DFT results

rhombohedral perovskite cesium germanium iodide, (11-20) in-plane biaxial strain of +1% by GW (G0W0 from PBE) → calculated E_g (direct) 1.238 eV [expt.: unstrained CsGeI3 (R3m): band gap 1.6 eV]
MoTiS4 (P-3m1) by optB88-vdW → calculated electronic band gap 0.0 eV
CdZn3S3Se (P3m1) by vdW-DF → direction-averaged hole mass m_h (harmonic mean) 0.350 m₀, isotropic shear modulus μ (Hill approximation) 22.73 GPa, E_VRH 58.85 GPa, elastic tensor component C11 76.92 GPa, elastic tensor component C12 33.06 GPa
AsBi3Se3Te3 (R3m) by PBE+D3(BJ) (remark: doubtful: the gap is so narrow that the bands may be inverted) → direction-averaged hole mass m_h (harmonic mean) 0.083 m₀
βII-lithium orthovanadate by DFT (PBEsol) (remark: doubtful) → conduction-band effective mass 6.95 m₀
W3MoO12 (Pmm2), -0.8% biaxial strain in the (001) plane by r2SCAN meta-GGA → ΔE vs. the undeformed cell 2.407 meV/atom, average in-plane stress (tensile positive) -3.410 GPa
Ge4NbTi (F222) by SCAN → calculated electronic band gap 0.0 eV
Sr2TiRuO6 (I4/m), -1.5% uniaxial strain along [001] by DFT (PBEsol) → atomic volume 12 A^3/atom
C4HfNb2Ti (C2/m), (100) in-plane biaxial strain of -0.5% by r2SCAN meta-GGA → density of states N(E) averaged over approximately E_F ± 0.2 eV 0.309 states/eV per atom, ΔE vs. the undeformed cell 1.091 meV/atom, average in-plane stress (tensile positive) -3.035 GPa
Cd2F6Hg (Immm), (100) in-plane biaxial strain of +1% by DFT-LDA → atomic volume 13 A^3/atom
ferrous chloride (Fm-3m) by LDA (VWN) (remark: not the ground state) → mean Fermi velocity ⟨v_F⟩ 0.511 10⁵ m/s, spin polarization around the Fermi energy -100 %, maximum site-projected spin moment 3.489 μB [expt.: FeCl2 (hexagonal, R-3m): ordered moment 4.4 μB (for Fe, neutron diffraction)]
Ge2Ti2Te5 (P-3m1), +1% uniaxial strain along [11-20] by rev-vdW-DF2 → density of states N(E) averaged over approximately E_F ± 0.2 eV 0.759 states/eV per atom, ΔE vs. the undeformed cell 0.461 meV/atom, stress along the uniaxial loading direction (positive for tension) 0.562 GPa
strontium oxide (P63/mmc), wurtzite-type initial configuration by TPSS → total energy with respect to the NaCl-type structure 65.53 meV/atom
ε-iron, ε_[11-20] = +1.5%, uniaxial by PET-OMAD-S (machine-learned potential) → lowest q = 0 optical phonon frequency ν_opt (minus sign if imaginary) 246.2 cm^-1
gadolinium scandate (P3m1) by SevenNet-0 (machine-learned potential) → elastic tensor component C11 204.8 GPa, elastic tensor component C12 156.5 GPa, elastic tensor component C13 79.13 GPa, elastic tensor component C33 134.5 GPa, elastic tensor component C44 56.38 GPa
Ba2CoO8P2 (C2/m) by PBE+U → total magnetic moment per atom 0.0 μ_B/atom
Hf3ReS8 (P-6m2) by LDA (VWN) → calculated electronic band gap 0.0 eV
C2GeO6 (C222) by PW91 → conduction-band effective mass 0.77 m₀
LiLaBi2 (P4/nmm), -1.5% uniaxial strain along [110] by PW91 (remark: doubtful) → density of states N(E) averaged over approximately E_F ± 0.2 eV 0.212 states/eV per atom
magnesium silicon nitride (P3m1) by PBE+D3(BJ) → atomic volume 11 A^3/atom
tetragonal zircon bismuth vanadate (I41/amd) by DFT (PBE) → static dielectric constant 49 [expt.: BiVO4 (C2/c): static permittivity 68 (polycrystal, microwave measurement at 5 GHz)]
NbPtSe2Te2 (Pm), lattice parameters set to VPtSe2Te2 values by PBE+D3(BJ) → average nearest-neighbor distance 2.628 Å, ⟨d⟩ from the Nb site to its 6 NNs 2.695 Å
CSi3 (P-4m2) by DFT (PBEsol) → lowest q = 0 optical phonon frequency ν_opt (minus sign if imaginary) 178.3 cm^-1
AuNdSn (P63mc) by DFT (PBEsol) → calculated electronic band gap 0.0 eV
In2N3Y (C2/c), (001) in-plane biaxial strain of -1.5% by r2SCAN meta-GGA → maximum first-shell bond length around yttrium 2.416 Å, out-of-plane strain normal to (001) 0.804 %
chromium nitride (I4/mmm), pressure: 2.5 GPa by DFT (PBEsol) → total magnetic moment per atom 0.0 μ_B/atom
Bi2Ru (Pnnm), lattice parameters set to RuSb2 values by LDA (VWN) → density of states N(E) averaged over approximately E_F ± 0.2 eV 0.180 states/eV per atom
InO4ScZn (R3m), (0001) in-plane biaxial strain of +1% by DFT-LDA → out-of-plane strain normal to (0001) -0.899 %
CrGeTe3, isolated sheet by DFT-LDA → total magnetic moment per atom 0.6 μ_B/atom
Mo3S8W (P-6m2) by PBE+D3(BJ) → ΔE_f -1.0 eV atom⁻¹
LaSi2TaO8 (I-4m2) by DFT (PBEsol) → atomic volume 12 A^3/atom
CdZnSe2 (P3m1) by DFT (PBE) → calculated E_g (direct) 0.620 eV [expt.: CdZnSe2 (alloy, F-43m): band gap 2.1 eV (experimental value quoted from Adachi's 2009 compilation)]